Calculated properties

KNO3 phase IV, (0 1 0) surface, 10.6 Å thick film by r2SCAN+rVV10 -> CBM depth below vacuum 3.54 eV
AlGa2As3 (space group P3m1, #156), (11-20) surface, 4.1 Å thick film by HSE06@PBE -> calculated E_g 2.39 eV
Be2CsBO3F2 (space group R32, #155), Cs_i⁰, supercell size: 36 atoms by AM05 -> total spin moment m_s of the cell 1 μB, maximum atom-resolved spin moment 0.105 μB
W2Nb3C2N3 (space group P3m1, #156) by DFT (PBEsol) (remark: doubtful: it includes the strain energy of another functional's geometry) -> formation energy per atom -0.83 eV/atom
TaCu3Se2S2 (space group Cmm2, #35) by DFT (PBEsol) (remark: doubtful) -> average electron effective mass 1.11 m0
NiIrTi2Ge2 (space group Pmn2_1, #31) by DFT (PBE) -> formation energy per atom -0.68 eV/atom
LiCrRu2 (space group Fm-3m), (110) surface, 10.3 Å film by r2SCAN meta-GGA (remark: doubtful) -> mean density of states in a window of roughly ±0.2 eV centred on E_F 0.886 states/eV per atom
ordered CuBr0.75Cl0.25 (space group P-43m, #215) by r2SCAN meta-GGA -> B_0 51 GPa
ordered GeS0.4Te0.6 (space group Cm, #8), (0 1 0) surface, 6.0 Å thick film by DFT (PBE) -> CBM depth below vacuum 4.09 eV
ordered Ta0.25Nb0.75As0.25P0.75 (space group Cm, #8), (0 1 0) surface, 5.0 Å thick film by optB88-vdW (remark: doubtful: it includes the strain energy of another functional's geometry) -> surface energy 2.71 J/m²
Cs2GeCl6, (111)-oriented film, thickness ≈ 11 Å, Ag substituted for the outermost Cs by HSE06 hybrid DFT -> CBM depth below vacuum 5.30 eV
3R-MoSe2 (space group R3m, #160), nanosheet, 4L by HSE06@PBE (remark: doubtful: the step to a band edge, which was taken from another method's bands, may not hold here) -> CBM depth below vacuum 3.80 eV
α-quartz GeO2 (space group P3_221, #154), V_O⁰, supercell size: 27 atoms by HSE06@PBE -> calculated largest spacing between adjacent energy levels near the Fermi level 5.065 eV, calculated occupied-unoccupied gap 5.065 eV; vs measured: undoped GeO2 (hexagonal, quartz type, P3121): band gap = 6.6 eV
AlFe6AsN2 (space group I-42m, #121), (1 0 0) surface, 10.4 Å thick film by PET-OMat-S (machine-learned potential) -> surface energy 1.60 J/m²
ZnGaPS (space group R3m), (11-20) surface, 7.6 Å film by DFT (PBE) (remark: doubtful: it includes the strain energy of another functional's geometry) -> surface energy 0.57 J/m²
AlKF4 (space group I-4m2, #119) by PW91 -> calculated lowest direct band-gap energy E_dir 6.398 eV
B1 PbTe, (0 0 1) surface, 13.1 Å thick film by HSE06 hybrid DFT -> calculated E_g 1.63 eV; vs measured: bulk PbTe (rock salt, Fm-3m): band gap = 0.32 eV (300 K)
In3PAsSb (space group Cm, #8) by DFT (PBEsol) -> softest optical mode frequency at q = 0 (negative if unstable) 43.45 1/cm
wurtzite InN (space group P63mc), (10-10) surface, 9.3 Å film by PW91 -> IP 5.13 eV
TiGeSi (space group F222, #22), Zn_Si, 1-in-12 replacement by r2SCAN meta-GGA -> substitution energy 0.70 eV
Fe2LaBaO6 (space group Fm-3m, #225) by r2SCAN meta-GGA -> net magnetic moment μ 0.86 Bohr magnetons per atom
SnCoSc (space group Fmmm, #69) by DFT (PBE) -> length of lattice vector a 5.490 angstrom, lattice constant b 8.630 angstrom, lattice parameter c 9.128 angstrom
ZnO (space group P4_2/mnm, #136), P_O, 1-in-16 replacement by r2SCAN meta-GGA -> calculated largest spacing between adjacent energy levels near the Fermi level 0.457 eV, calculated occupied-unoccupied gap 0.163 eV; vs measured: undoped ZnO (hexagonal): band gap = 3.2 eV (300 K, direct)
Rh (space group Fm-3m), (311) surface, 4.6 Å film by BLYP -> mean density of states in a window of roughly ±0.2 eV centred on E_F 2.301 states/eV per atom
WZnO4 (space group P2/c, #13), Cl_O (2-fold site), 1-in-16 replacement by r2SCAN meta-GGA -> substitution energy 3.36 eV
In2SrP2 (space group P6_3/mmc, #194) by DFT (PBE) -> cell volume per atom 27.0 Å^3/atom; vs measured: volume = 25.86 Å³/atom (90 K, diffraction)
Bi2Mg2Ca (space group P-3m1, #164), (0001) surface, 7.6 Å thick film by MACE-MPA-0 (machine-learned potential) -> surface energy 0.47 J/m²
Pd6GeSi2 (space group P31m, #157) by DFT (PBEsol) -> length of lattice vector a 6.527 angstrom, lattice parameter c 3.467 angstrom
ordered Mg0.5Zn0.5O (space group Cmmm, #65) by DFT (PBE) -> cell volume per atom 12.8 Å^3/atom
Al2TeSe, neutral Te vacancy in a sheet, 36-atom cell by HSE06@PBE (remark: doubtful) -> CBM depth below vacuum 3.86 eV
WMoO6 (space group Amm2), sheet, 1 layer by DFT-LDA (remark: doubtful) -> E_vac − E_F 8.33 eV
CsYHgSe3 (space group Cmcm) by vdW-DF-cx -> reciprocal of the direction-averaged inverse hole effective mass 0.427 m0